DFT results

Pt5In in P-62m, under biaxial strain of -0.8% in the (0001) plane / DFT-PBEsol (remark: without LO-TO splitting) / highest phonon wavenumber at q = 0 (without LO–TO splitting) 181 cm-1
BSi2P in I-42d, under 8 GPa / hybrid DFT (HSE06) (remark: without LO-TO splitting) / highest phonon wavenumber at q = 0 (without LO–TO splitting) 835 cm-1
Sc4GaC2Sb in P-6m2 / MACE-MPA-0 (machine-learned potential) (remark: without LO-TO splitting) / highest phonon wavenumber at q = 0 (without LO–TO splitting) 442 cm-1
LaAg5 in F-43m / DFT-PBEsol (remark: without LO-TO splitting) / highest phonon wavenumber at q = 0 (without LO–TO splitting) 242 cm-1
AgAl4 in R-3m, under uniaxial strain of +1% in the [11-20] direction / DFT-PBEsol (remark: without LO-TO splitting) / highest phonon wavenumber at q = 0 (without LO–TO splitting) 333 cm-1
BiAlSb2S6 in R3m / r2SCAN+D3(BJ) (remark: without LO-TO splitting) / highest phonon wavenumber at q = 0 (without LO–TO splitting) 364 cm-1
tantalum disulfide (TaS2) in R-3m, under uniaxial strain of -0.8% in the [1-100] direction / r2SCAN+D3(BJ) (remark: without LO-TO splitting) / highest phonon wavenumber at q = 0 (without LO–TO splitting) 385 cm-1; vs measured: unstrained TaS2 (2H, P63/mmc): highest zone-centre phonon = 400 cm⁻¹ (Raman spectroscopy)
ThSi2-type YSi2 in I41/amd, +1.5% biaxial strain in the (110) plane / hybrid DFT (HSE06) (remark: without LO-TO splitting) / highest phonon wavenumber at q = 0 (without LO–TO splitting) 422 cm-1
RuTiCN in Amm2 / PET-OMat-S (machine-learned potential) (remark: without LO-TO splitting) / highest phonon wavenumber at q = 0 (without LO–TO splitting) 648 cm-1
Sc2PbSnO6 in R3 / SevenNet-l3i5 (machine-learned potential) (remark: without LO-TO splitting) / highest phonon wavenumber at q = 0 (without LO–TO splitting) 627 cm-1
ScInTe2 in R-3m / DFT-PBEsol (remark: without LO-TO splitting) / highest phonon wavenumber at q = 0 (without LO–TO splitting) 241 cm-1
Ti3Si in I4/mmm / hybrid DFT (HSE06) (remark: without LO-TO splitting) / highest phonon wavenumber at q = 0 (without LO–TO splitting) 341 cm-1
FrK4Br5 in Immm, under uniaxial strain of +2.4% in the [010] direction / DFT-PBEsol (remark: without LO-TO splitting) / highest phonon wavenumber at q = 0 (without LO–TO splitting) 140 cm-1
Ru5Ni in P-6m2, under uniaxial strain of +2.4% in the [1-100] direction / DFT-PBEsol (remark: without LO-TO splitting) / highest phonon wavenumber at q = 0 (without LO–TO splitting) 276 cm-1
GeSi5C6 in P31m / DFT-PBEsol (remark: without LO-TO splitting) / highest phonon wavenumber at q = 0 (without LO–TO splitting) 839 cm-1
FrKI2 in R-3m, biaxially strained by +3% in the (0001) plane, cell otherwise fixed / DFT-PBEsol (remark: without LO-TO splitting) / highest phonon wavenumber at q = 0 (without LO–TO splitting) 91 cm-1